First-principles data

## N2O3Ti3 in #63
PBEsol+U results
calculated largest Eg near the Fermi energy: 1.926 eV
calculated energy of the lowest unoccupied state relative to the highest occupied state: 1.926 eV

## wurtzite AlSb in P63mc, (11-20) surface, 13.1 Å film
r²SCAN results
calculated E_gap: 1.32 eV
observed: bulk AlSb (F-43m): band gap 1.58 eV (indirect)

## Au-Cu-Sn compound AuCuSn2 in #164
PBE results
remark: doubtful: the average over energy may be far from the value at the Fermi level itself, and can even change the other way
density of states N(E) averaged over approximately EF ± 0.4 eV: 0.332 states/eV per atom

## potassium neodymium telluride (KNdTe2) in #166, (11-20) surface plane, 4.6 Å film
PBEsol results
average nearest-neighbour interatomic distance: 3.111 Å
slab thickness d between the centres of the outermost atoms: 2.541 Å
minimum distance between any two atoms: 2.990 Å

## cubic diamond (C)
LDA results
calculated E_gap: 4.18 eV
observed: band gap 5.47 eV (diamond)

## copper thallium selenide (CuTlSe2) in #122, (110) surface plane, 8.3 Å film
PBEsol results
average nearest-neighbour interatomic distance: 2.415 Å
slab thickness d between the centres of the outermost atoms: 6.546 Å
minimum distance between any two atoms: 2.299 Å

## Al4As3GaSb2 (11-20) surface in #160, 6.3 Å film
PBE results
calculated E_gap: 0.22 eV

## AlAs3Ga4P2 in #160
r²SCAN results
harmonic average of the effective mass of holes over crystal directions: 0.204 m_0

## SSeSn in #1, ultrathin sheet, 1 layer
PET-OMAD-S+D3(BJ) (machine-learned potential) results
cleavage energy: 0.53 J/m^2

## hexagonal Si2V (0001) surface, 10.6 Å film
r²SCAN results
total magnetic moment per atom: 0.25 μB per atom

## Al2CS (11-20) surface in #156, 8.6 Å film
PBEsol results
average nearest-neighbour interatomic distance: 2.005 Å
slab thickness d between the centres of the outermost atoms: 7.374 Å
minimum distance between any two atoms: 1.836 Å

## low-temperature orthorhombic CuLa2O4, Vac_O× defect (5-fold site), 28-atom cell, from the pure elements
AM05 results
remark: doubtful: it includes the strain energy of another functional's geometry
formation energy E_f: 4.29 eV

## AsIn3NP in #8
r²SCAN results
unit-cell edge length a: 13.34 Å
unit-cell edge length b: 3.998 Å
cell length c: 5.616 Å
crystal density: 5.674 g/cc
average nearest-neighbour interatomic distance: 2.322 Å
lattice angle β of the conventional cell: 114.9 deg

## indium gallium aluminum nitride (InGaAlN3) in #4, (001) surface plane, 9.8 Å film
PBEsol+D3(BJ) results
calculated E_gap: 1.62 eV

## Pb2SSe in R-3m, (11-20) surface, 8.5 Å film
LDA results
electron affinity (EA): 3.81 eV

## ZnTe in F-43m, (110) surface, 6.5 Å film
PBE results
average nearest-neighbour interatomic distance: 2.629 Å
slab thickness d between the centres of the outermost atoms: 4.705 Å
minimum distance between any two atoms: 2.614 Å

## lithium platinum hydride (Li2PtH4) in #139, Cu_Pt defect, 1 in 4
PET-OMAD-S+D3(BJ) (machine-learned potential) results
substitutional energy: 2.09 eV

## monoclinic HfO2 (001) surface in #14, 10.3 Å film
PBEsol results
ionization potential: 7.10 eV

## As4GaIn5Sb2 in #6
MACE-MPA-0 (machine-learned potential) results
incompressibility: 47 GPa

## rock-salt LaSb (001) surface, 9.7 Å film
PBE results
remark: doubtful
density of states N(E) averaged over approximately EF ± 0.2 eV: 0.116 states/eV per atom

## Al3GaO6 in R3, neutral Al vacancy (site 3 of 3), 40-atom cell, from the pure elements
PBE+D3 results
remark: doubtful: it includes the strain energy of another functional's geometry
formation energy E_f: 12.25 eV

## lead oxide (PbO) in #31, ultrathin sheet, 2 layers
LDA results
ionization potential: 4.97 eV

## AlAsGa2Sb2 in #5, Se_Sb defect (next to 4 Ga), 1 in 10
r²SCAN results
unit-cell edge length a: 5.984 Å
unit-cell edge length b: 17.97 Å
cell length c: 4.222 Å
avg. dopant–NN distance (4 neighbors): 2.595 Å
relative change in mean atomic volume: -0.148 %

## Fe3Co2Ni in P4/mmm, neutral Co vacancy, 24-atom cell
LDA results
density of states N(E) averaged over approximately EF ± 0.4 eV: 1.155 states/eV per atom
electron spin polarization in an energy window around EF: -53.53 %
total spin magnetic moment of the cell: 45.15 μB
largest on-site spin moment: 2.582 μB

## gallium oxide (Ga2O3), slab model of the (100) surface, about 12 Å thick, with In for the outermost Ga
PBEsol results
calculated E_gap: 2.13 eV

## strontium aluminum silicide (SrAl2Si2) in #164, Sr_i× defect, 45-atom cell
PBE results
density of states N(E) averaged over approximately EF ± 0.4 eV: 0.170 states/eV per atom

## O2Si (010) surface in #33, 7.1 Å film
PBE results
ionization potential: 8.03 eV
observed: O2Si (amorphous): ionisation energy 9.4 eV

## CsCl-type AlIr, Vac_Ir× defect, 32-atom cell
LAK results
remark: doubtful
density of states N(E) averaged over approximately EF ± 0.4 eV: 0.168 states/eV per atom

## Pb-Bi compound PbBi, slab model of the (010) surface, about 13 Å thick (on the ordered crystal's own axes)
PBEsol results
density of states N(E) averaged over approximately EF ± 0.2 eV: 0.500 states/eV per atom

## magnesium mercury zinc telluride (MgHg2ZnTe4) in #82
PBE+D3(BJ) results
incompressibility: 41 GPa

## tungsten vanadium carbide (WVC2) in #25
PBE results
incompressibility: 323 GPa

## vanadium cobalt nickel silicide (VCo2NiSi2) in #31, (100) surface plane, 3.6 Å film
PBE results
work function φ: 4.59 eV